formula; symmetry; system; method; remark; result; experimental value
Cr2 Hg1 Se4; Fd-3m, no. 227; -; r2SCANh; -; average volume per atom 22.6 Å³ per atom; -
Cr3 Ir1; Pm-3n, no. 223; -; LAK; -; lattice parameter a 4.812 angstrom; a = 4.668 Å (A15)
YGa2; P6/mmm; -; r2SCAN0; -; "lattice parameter a 4.167 angstrom; lattice parameter c 4.157 angstrom"; a = 4.217, c = 4.111 Å (AlB2 type)
alpha-MoSi2; I4/mmm, no. 139; -; DFT-r2SCAN; -; "lattice parameter a 3.202 angstrom; lattice parameter c 7.819 angstrom"; a = 3.2, c = 7.8 Å (tetragonal)
spinel CdSc2S4; -; based on the r2SCAN crystal structure; LAK; -; calculated minimum vertical gap between the valence and conduction bands 1.69 eV; band gap = 2.3 eV (spinel)
PbCl2-type ThS2; Pnma, no. 62; -; HSEsol; -; "lattice parameter a 7.207 angstrom; length of lattice vector b 4.240 angstrom; lattice parameter c 8.548 angstrom"; a = 7.267, b = 4.273, c = 8.615 Å (diffraction, on the paper's own axes)
N1 Ti1; -; -; PBE+D3; -; TO(Γ) frequency 538 1/cm; -
akimotoite (MgSiO3); -; -; HSE06+D3; -; calculated energy gap 8.51 eV; MgSiO3 (enstatite, Pbca): band gap = 8.8 eV (300 K, normal-incidence specular reflectance)
wolframite-type MnMoO4; P2/c; -; DFT (LDA); in its own antiferromagnetic order; magnetization M 0.00 μB per atom; -
B4 Mn1; P2_1/c, no. 14; -; r2SCAN+D3; -; "elastic modulus C33 547 GPa; elastic modulus C44 261 GPa; elastic modulus C66 251 GPa"; -
cubic BaF2; -; based on the r2SCAN crystal structure; RPA; -; formation energy from the elements -4.13 eV/atom; formation enthalpy = -1207.6 kJ/mol (298 K)
B1 BaO; -; -; r2SCAN0; -; static dielectric constant 44.2; static permittivity = 34 (298 K)